PET-OMat-S (machine-learned potential) gives Nb substituting for Mo in WMoN2 (Pmc21) (1 in 8) a substitution energy E_sub of -0.9 eV. rev-vdW-DF2 gives the Sb_{Pt} defect in trigonal VPtS4 (vanadium platinum sulfide) (No. 164) (1 in 4) a D(E) averaged from about 0.4 eV below to about 0.4 eV above EF of 0.553 states/eV per atom, a degree of spin polarisation around EF of 57.39 %, a net magnetic moment of the simulation cell (spin only) of 4.928 μB and a highest spin magnetic moment among all atomic sites of 1.245 μB. PBE predicts that wurtzite AlAs (11-20) (No. 186) (6.1 Å film) has a mean nearest-neighbour distance of 2.455 angstrom, a z_max − z_min of the slab's atomic positions of 4.473 angstrom and a shortest interatomic contact of 2.430 angstrom. PBEsol predicts that a neutral H interstitial in GeSi2N4 (P21/m) (28-atom cell) (remark: doubtful) has a net magnetic moment of the simulation cell (spin only) of 0.167 μB and a highest spin magnetic moment among all atomic sites of 0.019 μB. PBEsol predicts that tetragonal SnPb2CGe2 (100) (No. 119) (4.2 Å film) has a mean nearest-neighbour distance of 2.416 angstrom, a z_max − z_min of the slab's atomic positions of 4.567 angstrom and a shortest interatomic contact of 2.150 angstrom. GLLB-SC predicts that the (010) surface of α-SnS (Pnma) (4.0 Å film) has a calculated minimum direct band gap of 2.531 eV. In the lab, bulk SnS (Pnma) shows a smallest direct gap of 1.23 eV (20 K, photoreflectance). PBEsol predicts that the Si_{N} defect (site 6 of 6) in trigonal InGa2Al3N6 (indium gallium aluminum nitride) (No. 156) (1 in 18) has a net magnetic moment of the simulation cell (spin only) of 1 μB and a highest spin magnetic moment among all atomic sites of 0.196 μB. MACE-MPA-0 (machine-learned potential) predicts that orthorhombic ordered Zr0.5Ti0.5Si2 (110) (No. 22) (8.6 Å film) has a surface energy of 2.0 J/m2. PBE predicts that the Ge_{Ti} (q = 0) defect (8-fold site) in hexagonal Ti5Ge3 (titanium germanide) (No. 193) (32-atom cell) has a D(E) averaged from about 0.4 eV below to about 0.4 eV above EF of 0.743 states/eV per atom. PBE gives an isolated sheet of ordered In0.5Ga0.5Se0.5Te0.5 a lattice constant a of 4.089 angstrom and a geometric thickness (center to center of the outermost atoms) of 5.234 angstrom. PBEsol predicts that cubic HgTe (mercury telluride) (No. 216) has a mean atomic volume of 35 A^3/atom. Experimentally, it has a volume of 33.70 Å³/atom (diffraction). PBEsol predicts that monoclinic ordered SnS1.25Te0.75 (No. 8) has a volumetric mass density of 5.338 g/cc, a mean nearest-neighbour distance of 2.667 angstrom, a lattice constant a of 12.80 angstrom, a b-axis length of 8.070 angstrom, a c of 7.318 angstrom and an angle β between the conventional lattice vectors a and c of 123.1 °. PBE+D3(BJ) gives a neutral S interstitial in Ga2SeS (P-3m1) (32-atom cell, from the pure elements) a formation energy of 0.2 eV. r2SCAN gives cubic ordered In0.25Al0.75As (No. 215) a calculated electronic band gap of 1.9 eV. PBEsol gives zinc-blende GaN (F-43m) a lattice constant a of 4.498 angstrom, a volumetric mass density of 6.111 g/cc, a mean nearest-neighbour distance of 1.948 angstrom and a shortest interatomic contact of 1.948 angstrom. In the lab, it shows a = 4.5 Å (zincblende, 298 K) and a density of 6.095 g/cm³ (zincblende). SevenNet-0 (machine-learned potential) gives orthorhombic intermetallic CoNi2Al2 (No. 44) (remark: doubtful: it relaxed to a cell whose proportions differ from the given one's by over 8%) an enthalpy of formation of -0.3 eV/atom. PBE predicts that the In_{Ga} defect in monoclinic Ga2Al2GeO8 (No. 12) (1 in 4) has a lattice constant a of 12.44 angstrom, a b-axis length of 3.041 angstrom, a c of 9.466 angstrom, a doped-site bond distance d_avg, averaged over the 6 nearest neighbours of 2.159 angstrom and an atomic volume change ΔΩ/Ω0 of 3.469 %. LDA predicts that a neutral Si-on-Cr antisite in Cr3Si (Pm-3n) (32-atom cell, Si-rich) (remark: doubtful: it includes the strain energy of another functional's geometry) has a formation energy of 0.5 eV. PET-OMat-S (machine-learned potential) gives monoclinic Si3GeCSn (No. 8) an enthalpy of formation of 0.4 eV/atom. PBEsol gives a (010) film of Ga3Sn (about 8 Å thick (on the ordered crystal's own axes)) (remark: doubtful) a D(E) averaged from about 0.2 eV below to about 0.2 eV above EF of 0.255 states/eV per atom. PBE predicts that the (110) surface of SnPtS4 (Imma) (5.1 Å film) (remark: doubtful: it includes the strain energy of another functional's geometry) has a surface energy of 0.5 J/m2. PBEsol gives rhombohedral Mg2TiGeO6 (No. 146) a me* of 1.35 m_e. PBE+D3(BJ) predicts that an isolated sheet of monoclinic Zr2HfSnTe8 (zirconium hafnium tin telluride) (No. 10) (1 layer) has a mean nearest-neighbour distance of 2.887 angstrom, a geometric thickness (center to center of the outermost atoms) of 3.601 angstrom, a lattice constant a of 6.899 angstrom and a b-axis length of 7.975 angstrom. MS2 gives the V_{Si} (q = 0) defect in monoclinic Na2SiO3 (No. 8) (36-atom cell) a net magnetic moment of the simulation cell (spin only) of 2 μB and a highest spin magnetic moment among all atomic sites of 0.841 μB.